Calculated properties

- Ni5Ag (Cmmm, No. 65), fixed Ni5In cell: PET-OMat-S (machine-learned potential) lowest optical phonon at the zone centre (negative if imaginary) 121.0 cm⁻¹
- MgGa2SnN4 (Pmm2, No. 25): PET-MAD-S 1.6 (machine-learned potential) lowest optical phonon at the zone centre (negative if imaginary) 134.2 cm⁻¹
- SiC (silicon carbide) (P4_2/mnm, No. 136), (001) in-plane biaxial strain of -1.6%: r2SCAN volume 10.5 Å³/atom; vs observed: unstrained SiC (R3m): volume = 10.36 Å³/atom (diffraction)
- HfTi2GaB (P4/mmm, No. 123): r2SCAN energy of formation -0.45 eV/atom
- zinc-blende indium bismuthide: WC volume 38.5 Å³/atom; vs observed: InBi (P4/nmm): volume = 29.88 Å³/atom (diffraction)
- Ta2Mo3 (R-3m): PET-OMat-S (machine-learned potential) energy of formation -0.16 eV/atom
- LiScNiSi (F-43m, No. 216): HSE06 theoretical band gap 0.94 eV
- Y4Ti4Pb3Ge (I4mm, No. 107): PET-OMat-S (machine-learned potential) energy of formation -0.41 eV/atom
- CuPbBi (F-43m, No. 216): PET-OMat-S (machine-learned potential) longitudinal speed of sound in a polycrystal 2.600 km/s, transverse speed of sound in a polycrystal 1.039 km/s, elastic Debye temperature 117.7 K
- Ca4SrO5 (I4/m): PBEsol bulk modulus 110 GPa
- MgZr2Ge (P4/mmm, No. 123): SG4 energy of formation -0.36 eV/atom
- CdSb2 (I4_122, No. 98), (110) in-plane biaxial strain of -1.5%: MACE-MPA-0 (machine-learned potential) (remark: without LO-TO splitting) top optical phonon 153 cm-1